Simulation summary

At the r2SCAN+rVV10 level, Ba3Mn2O8 (R-3m) shows a calculated bandgap energy of 1.6 eV.

According to r2SCAN, Na (sodium) (I4/mmm, #139) has a density of states within about 0.2 eV of the Fermi energy of 0.442 states/eV per atom, a ⟨vF⟩ of 11.20 10⁵ m/s, an elastic stiffness coefficient c11 of 7.98 GPa, an elastic stiffness coefficient c12 of 8.23 GPa, an elastic stiffness coefficient c13 of 6.58 GPa and an elastic stiffness coefficient c33 of 10.58 GPa.

At the revPBE level, AlGa3InN8Y3 (Pm, #6) (under uniaxial strain of +3% in the [001] direction, other dimensions fixed) shows a calculated bandgap energy of 1.1 eV.

At the PET-OMat-S (machine-learned potential) level, manganese palladium germanide (MnPd2Ge) (Fm-3m, #225) (using the MnCo2Ge cell parameters) (remark: without LO-TO splitting) shows a highest optical phonon frequency at Γ of 319 1/cm.

According to rev-vdW-DF2, Ge3Hf3N8 (P-6, #174) (biaxially strained by +2% in the (0001) plane) has a calculated direct band gap of 1.511 eV.

According to PBEsol, Ruddlesden–Popper KLaO4Ti (biaxially strained by +0.8% in the (001) plane) has a conduction-band effective mass of 0.80 m₀.

At the SCAN level, bismuth titanium aluminum oxide (Bi3TiAl2O9) (P4/mmm, #123) (remark: doubtful) shows a density of states within about 0.4 eV of the Fermi energy of 0.179 states/eV per atom.

According to PBE, hexagonal close-packed zirconium (remark: doubtful) has a ⟨vF⟩ of 2.987 10⁵ m/s.

Experiment gives unstrained LaRh3 (R-3m) a volume of 18.06 Å³/atom (diffraction). At the PET-OMat-S (machine-learned potential) level, intermetallic LaRh3 (R-3m, #166) (uniaxially strained by +1% along [11-20]) shows a V/N of 18 Å^3/atom.

At the PBEsol level, Na4FeO3 (Cc) (spins ferromagnetic) shows a largest local spin magnetic moment μ_spin of 3.284 μB.

At the rigid-ion Morse (force field) level, O8SiSn3 (R-3, #148) (remark: without LO-TO splitting) shows a highest optical phonon frequency at Γ of 826 1/cm.

At the PBE+D3(BJ) level, ISbZn2 (P3m1, #156) (remark: doubtful) shows an elastic stiffness coefficient c44 of 5.07 GPa and a Poisson's ratio from the Hill-averaged bulk and shear moduli of 0.412.